Calculated properties

| Crystal | Space group | System | Method | Volume [Å³/atom] | lab value |
|---|---|---|---|---|---|
| HfTaNb2Ge2 | I4mm, no. 107 | - | r2SCAN meta-GGA | 18 | - |
| La2NbAsO8 | I-4m2 | - | MS-PBEl | 16 | - |
| Pd4SiGe | Imma | - | HISS | 15 | - |
| delta-Sb2Te | - | under biaxial strain of +2% in the (0001) plane | rev-vdW-DF2 | 33 | - |
| Ta2CrCo3 | R-3m, no. 166 | - | DFT (PBEsol) | 12 | - |
| ZnTiGa2 | P4/mmm, no. 123 | - | DFT-LDA | 14 | - |
| ordered ZnSn0.5Si0.5As1.5P0.5 | P1, no. 1 | - | HSE06 hybrid DFT | 23 | - |
| zincblende BeTe | - | -0.5% strain applied along the [001] axis | DFT (PBEsol) | 22 | - |
| NaMgAsO4 | I-4 | at 10 GPa | r2SCAN meta-GGA | 13 | - |
| Cu3AlS4 | I-42m, no. 121 | +1.5% strain applied along the [001] axis | DFT (PBEsol) | 18 | - |
| OsAlO4 | P21/c, no. 14 | - | optPBE-vdW | 10 | - |
| Ca2PdNiZn | Imm2 | -1.5% biaxial strain in the (001) plane | DFT (PBEsol) | 19 | - |
| ordered CdSn0.5Ge0.5P2 | I-4, no. 82 | - | DFT-LDA | 23 | - |
| ordered In0.25Ga0.75P0.5Sb0.5 | P3m1, no. 156 | under biaxial strain of +1.5% in the (0001) plane | DFT (PBEsol) | 26 | - |
| Cd5MgSTe5 | P3m1, no. 156 | - | r2SCAN meta-GGA | 33 | - |
| ZrCu2Zn | Fm-3m, no. 225 | - | DFT-LDA | 14 | volume = 14.75 Å³/atom (diffraction) |